First-principles data

According to GGA-PBE, a (210) slab of B2 BeCu has a surface energy of 1.97 J/m^2.

At the r²SCAN level, SrAl2C2 [Pnma] shows a V/N of 13.6 Å³/atom.

Experiment gives TaON (P21/c) a volume of 10.66 Å³/atom (diffraction). At the r²SCAN level, baddeleyite-type tantalum oxynitride shows a V/N of 10.7 Å³/atom.

According to r2SCAN+U, RbVF4 [P4/mbm] has an enthalpy of formation of -3.21 eV atom⁻¹.

At the r²SCAN level, AuCrO2 [R-3m] shows a mass per unit volume of 9.71 g/cc, a decomposition energy (negative if stable) of 49 meV atom⁻¹ and a cohesive energy (E_coh) of 4.74 eV atom⁻¹.

According to r2SCAN, on the structure from r2SCAN, of the electrons alone, monoclinic tungsten dioxide (WO2) [P2_1] has a r2SCAN refractive index of 3.139 and a birefringence Δn (r2SCAN) of 0.613.

At the r2SCAN+rVV10 level, monoclinic CrPS3 [C2/m] shows an enthalpy of formation of -0.57 eV atom⁻¹.

At the r²SCAN level, cubic Al3Ni20B6 [Fm-3m] shows a mass per unit volume of 7.84 g/cc, a decomposition energy (negative if stable) of -31 meV atom⁻¹, a cohesive energy (E_coh) of 5.26 eV atom⁻¹ and a N(EF) of 0.44 per eV per atom.

At the r2SCAN+rVV10 level, orthorhombic AlYSe3 [Pnma] shows a calculated Eg of 2.47 eV.

At the r2SCAN+U level, MgNiTi2O6 [R3] shows a V/N of 10.2 Å³/atom.

According to r2SCAN+rVV10, at 0 K, by one route, NaSiO2(OH) [P21] has a Ps of 5.2 μC cm⁻².

According to GGA-PBE, monoclinic Na5KO3 [P2_1/m] has a B0 of 25 GPa.

According to the learned potential PET-MAD, at its own relaxed structure and not DFT's, monoclinic Sn2Hf5S12 [C2/m] has a relaxed volume (MLIP only) of 25.27 Å³/atom, a formation energy from geometry optimization with a machine learning interatomic potential alone of -1.514 eV atom⁻¹ and an energy above the convex hull after relaxation with a machine-learned potential alone of 18 meV atom⁻¹.

At the GGA-PBE level, rhombohedral AlLi7Si2 [R-3m] shows a V/N of 14.6 Å³/atom.

At the r2SCANh level, monoclinic CuAgSiS3 [Cc] shows an enthalpy of formation of -0.54 eV atom⁻¹.

According to r²SCAN, cubic AgMg2Gd [Fm-3m] has a V/N of 22.0 Å³/atom.

According to r2SCAN+rVV10, orthorhombic Au2AgCsS2 [Cmcm] has a calculated Eg of 2.49 eV.

At the HSE06 level, monoclinic CaLi3SiN3 [C2/m] shows a calculated minimum direct band gap of 4.48 eV.

According to r2SCAN+rVV10, Co3Fe2O5(OH)5 [P1] has an enthalpy of formation of -1.31 eV atom⁻¹.

At the HSE06 level, AgHg2InSe4 [I-4] shows a calculated minimum direct band gap of 0.36 eV.

When CdS (P63mc) is measured, the shear modulus is 15 GPa and the Young's modulus is 45 GPa. At the r2SCAN+rVV10 level, hawleyite (cadmium sulfide) (spin polarization neglected) shows a G of 16 GPa and a modulus of elasticity of 44 GPa.

When PbGeO3 (phase not stated) is measured, the optical gap is 3.94 eV (powder, nanostructure, flower-like microstructures of nanorods 100-300 nm wide, optical absorption edge). At the HSE06 level, PbGeO3 [R-3] shows a calculated Eg of 3.86 eV.

At the r2SCAN+U level, tetragonal CrGd3O5Te [P4mm] shows a calculated minimum direct band gap of 0.33 eV.

According to r2SCAN+U, orthorhombic Ti3Na5O8 [F222] (remark: the magnetic order is undecided) has a magnetization M of 0.06 Bohr magnetons per atom.

At the r²SCAN level, La2MgReO6 [P21/c] shows a calculated minimum direct band gap of 1.62 eV.

According to GGA-PBE, cubic Zn7N4I2 [F-43m] has a mass per unit volume of 5.36 g/cc, a decomposition energy (negative if stable) of 169 meV atom⁻¹ and a cohesive energy (E_coh) of 2.40 eV atom⁻¹.

According to r2SCAN+rVV10, tetragonal CuPt2Fe [P4/mmm] has a maximum magnetic moment on an individual atom of 3.48 μB, a magnetization of 0.00 T, an absolute spin polarisation at the Fermi level of 0.0 % and an energy advantage of parallel spin alignment over the best alternative arrangement of -149 meV per magnetic atom.

At the r2SCAN+D4 level, monoclinic CONS [C2/c] shows a mass per unit volume of 1.90 g/cc and a decomposition energy (negative if stable) of 314 meV atom⁻¹.

At the r²SCAN level, tetragonal NH4FeF4 [I-4c2] shows a magnetization M of 0.00 Bohr magnetons per atom.

According to r²SCAN, rhombohedral Au3CuNaK [R3m] has an enthalpy of formation of -0.24 eV atom⁻¹.

At the HSE06 level, monoclinic LiBC2O6 [C2] shows a calculated minimum direct band gap of 8.10 eV, a mass per unit volume of 2.09 g/cc and a decomposition energy (negative if stable) of 9 meV atom⁻¹.

According to r²SCAN, Re2Ru5B13 [P-6m2] has a mass per unit volume of 9.35 g/cc, a decomposition energy (negative if stable) of 0 meV atom⁻¹, a cohesive energy (E_coh) of 6.73 eV atom⁻¹ and a N(EF) of 0.22 per eV per atom.